Calculated properties

Within PBEsol, R-Nb2O5 in C2/m (+1% uniaxial strain along [100]) is found to have a volume of 13.9 Å³/atom. Experiment gives unstrained Nb2O5 (C2/m) a volume of 14.64 Å³/atom (diffraction). Within PBE, InGaPSb in Pmm2 (-2.4% biaxial strain in the (001) plane) is found to have an energy relative to the unstrained cell of 8.974 meV/atom and a mean in-plane stress, positive in tension of -2.127 GPa.